DFT results

| compound | symmetry | case | method | remark | result | experiment |
|---|---|---|---|---|---|---|
| lithium iron cobalt oxide (Li₂FeCo₃O₈) | R3m, No. 160 | - | PBE | doubtful | total magnetic moment per atom 0.2 μB per atom | - |
| CrMnBi2 | P-3m1 | on the lattice of CrMnSb2 | r2SCAN+rVV10 | - | total magnetic moment per atom 1.7 μB per atom | - |
| Sn3MgO4 | - | sheet | HSE06@PBE | doubtful | CBM depth below vacuum 2.5 eV | - |
| barium mercury tin hydride (Ba₂HgSnH₈) | P4mm, No. 99 | - | PBE+D3(BJ) | - | E_f -0.1 eV/atom | - |
| strontium manganese oxide (Sr₂MnO₄) | I4/mmm, No. 139 | biaxially strained by +1.6% in the (001) plane | PBE | - | total magnetic moment per atom 0.0 μB per atom | - |
| Al3InP4 | Amm2 | - | PET-OMat-S (machine-learned potential) | - | atomic volume 22 A^3/atom | - |
| 27R-SiC | R3m, No. 160 | biaxially strained by +1.2% in the (0001) plane | MACE-MPA-0 (machine-learned potential) | - | atomic volume 11 A^3/atom | unstrained SiC (27-layer polytype, R3m): volume = 10.34 Å³/atom (diffraction) |
| PbSiGe₂ | P4̄m2, No. 115 | - | LDA | doubtful | density of electronic states g(E) within roughly 0.2 eV on either side of the Fermi level 0.047 states/eV per atom | - |
| aluminum scandium indium nitride (Al₂ScInN₄) | P2/m, No. 10 | uniaxially strained by +0.8% along [001] | PBEsol | doubtful | m_h* (harmonic average over directions) 0.551 m_e | - |
| Ge₃Si₃N₈ | P6̄, No. 174 | biaxially strained by +2.4% in the (0001) plane | PBEsol | - | elastic strain energy 18.65 meV per atom; mean biaxial stress (tension positive) 10.66 GPa | - |
| LuBaPI2 | P-6m2 | at 6 GPa | r2SCAN+rVV10 | - | atomic volume 36 A^3/atom | - |
| hafnium zirconium molybdenum nitride (HfZrMo₂N₄) | Pmm2, No. 25 | biaxially strained by +2% in the (001) plane | PBE+SOC | - | density of electronic states g(E) within roughly 0.2 eV on either side of the Fermi level 0.309 states/eV per atom | - |